Computed values

[MS-B86bl] Hf2TiS2Se4 (#164), Nb at the Hf position (Nb(Hf)), 1 in 8: electronic density of states near the Fermi level (within about 0.4 eV) = 0.332 states/eV per atom
[r2SCAN meta-GGA] Ta5Cu4Ge4 (#2), Zr at the Ta position (Zr(Ta)) (11-fold site), 1 in 10: electronic density of states near the Fermi level (within about 0.4 eV) = 0.292 states/eV per atom
[HSE06 hybrid DFT] tau-boride Co20Al3B6: largest local spin magnetic moment μ_spin = 1.722 Bohr magnetons; vs experiment: ordered moment = 0.6 μB (for Co, thermomagnetic measurement)
[r2SCAN meta-GGA] (10-10) Ca2IrZn6 surface (#164), 9.6 Å film: mean NN distance = 2.635 Å, height difference between the highest and lowest nuclei in the film = 8.025 Å, minimum nearest-neighbour distance = 2.477 Å
[GGA-PBEsol] (11-20) TaCrAlC surface (#187), 6.0 Å film: work function = 3.93 eV
[MACE-MPA-0 (machine-learned potential)] Sr3Ta4O12 (#204), neutral interstitial N (N(i)), 38-atom cell, from the pure elements: formation energy E_f = 1.45 eV
[HSE06 hybrid DFT] ordered In0.625Ga0.375P0.5As0.5 (#8), Ru at the Ga position (Ru(Ga)) (site 2 of 3), 1 in 6 (remark: doubtful): net spin magnetic moment per cell = 0.500 Bohr magnetons, largest local spin magnetic moment μ_spin = 0.405 Bohr magnetons
[r2SCAN meta-GGA] BaAu3Bi3 (P63/m), neutral Bi vacancy, 28-atom cell, from the pure elements: formation energy E_f = 0.92 eV
[GGA-PBEsol] Cr3Si-type trimolybdenum silicide, In at the Si position (In(Si)), 1 in 8: ΔE_sub = 2.14 eV
[r2SCAN meta-GGA] Sn2Te2Se, P at the Se position (P(Se)) in a sheet, 1 in 7 (remark: doubtful): ΔE_sub = 0.79 eV
[GGA-PBEsol] (0001) Rh4NiSi2 surface (#166), 13.1 Å film: net magnetic moment μ = 0.10 μB/atom
[r2SCAN+SOC] Zr4PdAg (P4/mmm), (110) surface, 9.3 Å film: electronic density of states near the Fermi level (within about 0.2 eV) = 1.014 states/eV per atom